First-principles data

Crystal & Symmetry & Case & Theory & Remark & Result & observed \\
\hline
SrAlGaS$_2$Se$_2$ & Ama2, No. 40 & - & PET-OMat-S (machine-learned potential) & - & E$_f$ -1.24 eV atom⁻¹ & - \\
CsIrSe$_2$ & R$\bar{3}$m, No. 166 & - & SevenNet-l3i5 (machine-learned potential) & - & elastic stiffness constant C$_{44}$ 20.44 GPa; Poisson's ratio (Hill) 0.334; polycrystalline longitudinal sound velocity 3.493 km/s; isotropic aggregate V$_S$ 1.746 km/s; Debye temperature from elastic constants 195.9 K & - \\
tetragonal bismuthyl iodide & P4/nmm, No. 129 & - & DD-r²SCANH & - & calculated bandgap energy 2.59 eV & band gap = 1.76 eV (indirect) \\
HgIn2SeTe3 & P1 & - & r2SCAN & - & conduction-band effective mass 0.11 m₀ & - \\
Mn$_5$Os & Cmmm, No. 65 & - & r2SCAN & doubtful: it relaxed to a cell whose proportions differ from the given one's by over 8% & DOS near E$_F$ (about ±0.2 eV) 0.745 states/eV per atom; spin polarisation near the Fermi level -2.51 %; G$_{VRH}$ 79.63 GPa; isotropic Young's modulus in the Voigt–Reuss–Hill (VRH) scheme 194.9 GPa; largest on-site spin moment 3.602 Bohr magnetons; Poisson's ratio (Hill) 0.224 & - \\
La$_2$NiO$_2$ & I4/mmm, No. 139 & on the lattice of La2NiN2 & HSE12 & - & calculated bandgap energy 0.00 eV & - \\
GaS (gallium monosulfide) & Pnnm, No. 58 & +2% uniaxial strain along [100], other dimensions held & r2SCAN & - & lowest ω$_{opt}$(Γ) (< 0 if imaginary) 68.72 cm-1; ε$_∞$ (isotropic average) 6.315; orientationally averaged refractive index in the long-wavelength limit 2.513 & unstrained GaS (P63/mmc): refractive index = 2.715 (at 633 nm); unstrained GaS (beta, hexagonal layered, P63/mmc): electronic permittivity = 6.54 (single crystal, in the basal plane, 300 K, refractive index dispersion from transmission and reflection) \\
BeZnS$_2$ & Pmn2$_1$, No. 31 & - & PET-OMat-S+D3(BJ) (machine-learned potential) & without LO-TO splitting & highest phonon wavenumber at q = 0 (without LO–TO splitting) 599 cm-1 & - \\
CsSbTe2 & R3m & - & evGW@r²SCAN & - & calculated bandgap energy 1.43 eV & - \\
SrPbCl$_4$ & P4/mmm, No. 123 & on the lattice of BaPbCl4 & LDA & - & lowest ω$_{opt}$(Γ) (< 0 if imaginary) 38.63 cm-1; ε$_∞$ (isotropic average) 3.864; orientationally averaged refractive index in the long-wavelength limit 1.966; optical birefringence (extraordinary minus ordinary) -0.034 & - \\
B2 PdIn & - & -1% biaxial strain in the (111) plane & TM & - & atomic volume 17.0 Å3/atom & - \\
Zr$_2$AgCd & P4/mmm, No. 123 & on the lattice of Zr2AgZn & AM05 & - & average v$_F$ 4.117 10⁵ m/s & - \\
V$_2$Pt$_3$Zn & P4/mmm, No. 123 & +1.5% uniaxial strain along [001] & PBEsol & - & DOS near E$_F$ (about ±0.2 eV) 0.597 states/eV per atom; ΔE vs. the undeformed cell 2.538 meV per atom; uniaxial stress (+ tensile, − compressive) 3.985 GPa & - \\
HfCu$_3$S$_4$ & P$\bar{4}$3m, No. 215 & - & HSE06 & without LO-TO splitting & highest phonon wavenumber at q = 0 (without LO–TO splitting) 392 cm-1 & - \\
RbSrCaO6I & R3 & at 5 GPa & PBEsol & without LO-TO splitting & highest phonon wavenumber at q = 0 (without LO–TO splitting) 733 cm-1 & - \\
W$_3$TiCN$_3$ & P4mm, No. 99 & on the lattice of Hf3TiCN3 & BEEF-vdW & - & calculated bandgap energy 0.00 eV & - \\
CsRb$_3$H$_4$Po$_4$ & Imm2, No. 44 & - & PET-MAD-S 1.6 (machine-learned potential) & - & E$_f$ -0.63 eV atom⁻¹ & - \\
NbRh$_5$ & Cmmm, No. 65 & -2.4% biaxial strain in the (001) plane & HSE06 & - & calculated bandgap energy 0.00 eV & - \\
BaOsRuO$_6$ & P312, No. 149 & - & TASK & - & calculated bandgap energy 0.00 eV & - \\
RhPt$_2$Cu & Pmmm, No. 47 & on the lattice of CoPt2Cu & HSE06 & - & DOS near E$_F$ (about ±0.2 eV) 0.714 states/eV per atom; average v$_F$ 3.656 10⁵ m/s & - \\
CdTe & Pnma & - & PBEsol & - & a-axis length 7.090 Å; b-axis lattice constant 4.746 Å; unit-cell parameter c 7.699 Å; density ρ 6.153 g/cm^3; average nearest-neighbor distance 2.802 Å & CdTe (F-43m): density = 5.85 g/cm³ (polycrystal, hot-pressed) \\
CdCN$_2$ (cadmium carbodiimide) & R$\bar{3}$m, No. 166 & -1.5% uniaxial strain along [11-20] & PBEsol & - & ΔE vs. the undeformed cell 0.757 meV per atom; uniaxial stress (+ tensile, − compressive) -1.248 GPa & - \\
MoW$_3$ & Immm, No. 71 & -2% biaxial strain in the (010) plane & PBEsol & - & DOS near E$_F$ (about ±0.2 eV) 0.491 states/eV per atom; average v$_F$ 7.481 10⁵ m/s; ΔE vs. the undeformed cell 22.77 meV per atom; average in-plane stress (tensile positive) -12.21 GPa & - \\
Nb1 Re2 Zr1 & P4/mmm & - & PBEsol & without LO-TO splitting & highest phonon wavenumber at q = 0 (without LO–TO splitting) 282 cm-1 & - \\